FePd7 (space group Fm-3m), ε_biax = +1.5% in the (110) plane / HSE06 / computed band gap Eg: 0.00 eV
AgGaS2 (space group Amm2), in the AgInS2 lattice / HSE06 / computed band gap Eg: 0.00 eV [experiment: unstrained AgGaS2 (chalcopyrite, I-42d): band gap = 2.63 eV (direct)]
CaO6PbSn2 (space group Pmm2), external pressure of 3 GPa / LDA / computed band gap Eg: 1.29 eV
ZrSPo (space group Pnma), +3% uniaxial strain along [100], other dimensions held / HSEsol / computed band gap Eg: 0.00 eV
MgCd3ZnS3Se2 (space group P1), P1 order with 45% unlike pairs / HSE06 / computed band gap Eg: 2.19 eV
C10H4N4S4 (space group P2_1/c) / HSE06+D3 / computed band gap Eg: 2.51 eV [experiment: optical gap = 2.61 eV (powder, diffuse reflectance)]
Co3Cr (space group I4/mmm), +1% equibiaxial strain in (001), other strain components zero / PBEsol (remark: doubtful) / computed band gap Eg: 0.00 eV
KLaO6Ti2 (space group Amm2) / HSE06 / computed band gap Eg: 3.29 eV
CuF6La (space group R-3m) / r2SCANh / computed band gap Eg: 2.83 eV
IrNi5 (space group P-62m), ε_biax = +0.75% in the (0001) plane / LDA / computed band gap Eg: 0.00 eV
C4Cl3CoO4Si (space group R3) / DD-PBE0 / computed band gap Eg: 7.45 eV
O2Sn (space group P2_1/c) / HSE06 / computed band gap Eg: 2.02 eV [experiment: O2Sn (rutile, P42/mnm): band gap = 3.5 eV]
N3ScW (space group Pmc2_1) / HSE06 / computed band gap Eg: 2.24 eV
Ca3MgS4 (space group Cmmm) / PBE0 / computed band gap Eg: 4.28 eV
U2W (space group I4/mmm) / HSE06 / computed band gap Eg: 0.00 eV
Cd3GeS3Te (space group Amm2) / OFR2 / computed band gap Eg: 0.89 eV